Simulation summary

- rhombohedral BiYTeSe (No. 160): LDA energy of formation -0.71 eV per atom
- hexagonal Fe₆LuGe₃Si₃ (No. 187), +2.4% uniaxial deformation along [0001]: GGA-PBEsol net moment 0.59 μB per atom
- rhombohedral GaAlO₃ (No. 155): GGA-PBE density 5.101 g/cm³, mean distance to the nearest neighbour 1.914 Å, lattice constant a 4.941 Å, lattice constant c 13.37 Å, mean distance from the Al site to its 6 nearest neighbours 1.944 Å
- trigonal Zn₃MgO₄ (No. 156), +2% biaxial strain parallel to (0001): r²SCAN strain normal to the (0001) plane -2.346 %
- orthorhombic TiBaO₃: PBE0 calculated band gap 4.34 eV [measured: TiBaO3 (tetragonal, P4mm): band gap 3.3 eV]
- orthorhombic Al₆TaTi (No. 65): LDA density of states within about 0.2 eV of the Fermi level 0.297 states/eV per atom
- PbHgSe2, sheet, +0.75% biaxial strain in its plane: r²SCAN (remark: without LO-TO splitting) top optical phonon 160 cm⁻¹
- orthorhombic ReW₂NbS₈ (No. 25), +1.6% [001] uniaxial strain, lateral dimensions fixed: rev-vdW-DF2 mean distance to the nearest neighbour 2.418 Å, shortest distance from Re to its first shell of neighbours 2.406 Å, longest distance from Re to its first shell of neighbours 2.408 Å
- monoclinic Ga₅InPAs₅ (No. 8), -1.5% biaxial strain parallel to (010): HSE06@PBE calculated smallest direct gap 0.948 eV
- GaTe, 2D sheet: rSCAN electron affinity 3.75 eV
- Au2Bi (Fd-3m): GGA-PBE density of states within about 0.2 eV of the Fermi level 0.236 states/eV per atom
- hexagonal HgCd₄S₅ (No. 186): Stillinger-Weber (force field) lowest optical phonon at the zone centre (negative if imaginary) 23.91 cm⁻¹
- CoPt3Ge4 (Pm), +0.8% biaxial strain in the (010) plane: GGA-PBE volume 16.0 Å³ per atom
- SmNd (P63/mmc): MACE-MPA-0 (machine-learned potential) (remark: without LO-TO splitting) top optical phonon 75 cm⁻¹
- stannite SnCdCu₂Se₄ (No. 121): GGA-PBEsol melting point 745.6 K [measured: melting point 1063 K]
- cubic Pt₃Sb₂Se₂ (No. 199): RPBE calculated band gap 0.00 eV
- rock-salt NbC (No. 225): PET-OMat-S (machine-learned potential) energy of formation -0.52 eV per atom [measured: formation enthalpy -138 kJ/mol (298 K)]
- tetragonal VAlO₄ (No. 113), P = 8 GPa: PW91 calculated smallest direct gap 1.056 eV
- monoclinic PtVTe₄ (No. 10), -1.2% biaxial strain parallel to (001): GGA-PBE net moment 0.28 μB per atom
- hexagonal Pt₅Ba (No. 191), -0.5% biaxial strain parallel to (0001): MACE-MPA-0 (machine-learned potential) energy relative to the unstrained cell 0.677 meV/atom, mean in-plane stress, positive in tension -1.100 GPa
- cubic Cr₃BiF₁₂ (No. 229): r²SCAN largest spin moment on one atom 2.870 μB
- tetragonal InLi₅N₂Te (No. 123): PET-OMat-S (machine-learned potential) bulk modulus 43 GPa
- orthorhombic Ni₃PdSi₄ (No. 26): r²SCAN energy of formation -0.46 eV per atom
- monoclinic Nb₂O₅ (No. 12): PBE+D2 (remark: doubtful: it relaxed to a cell whose proportions differ from the given one's by over 8%) volume 16.9 Å³ per atom [measured: Nb2O5 (C2/c): volume 11.91 Å³/atom (diffraction)]
- tetragonal Ge₃Sn (No. 115), under biaxial strain of +2% in the (100) plane, other dimensions fixed: WC calculated band gap 0.00 eV
- Pb2CoF6 (Cmce): r²SCAN largest spin moment on one atom 2.750 μB
- monoclinic W₂SSe₃ (No. 10), +1% biaxial strain parallel to (001): GGA-PBE calculated band gap 0.78 eV
- orthorhombic TiSi₃O₈ (No. 65), -2.4% biaxial strain parallel to (100): GGA-PBEsol hole mass (harmonic mean over directions) 1.465 m_e, energy relative to the unstrained cell 22.76 meV/atom, mean in-plane stress, positive in tension -18.27 GPa
- Ni4SiGe3 (Pm): GGA-PBEsol volume 12.8 Å³ per atom
- GaAlAsSb (P3m1): GGA-PBEsol shear modulus (Hill average) 31.38 GPa, Young's modulus (Hill average) 79.76 GPa, elastic constant C11 100.5 GPa, elastic constant C12 39.12 GPa, elastic constant C13 28.74 GPa, elastic constant C33 129.1 GPa
- trigonal InBiAu₂O₄ (No. 164): vdW-DF-cx (remark: doubtful: the gap is so narrow that the bands may be inverted) mean electron mass 0.43 electron masses
- MgNi2O3 (P-3m1), -2% biaxial strain in the (0001) plane: rigid-ion Morse (force field) lowest optical phonon at the zone centre (negative if imaginary) 156.7 cm⁻¹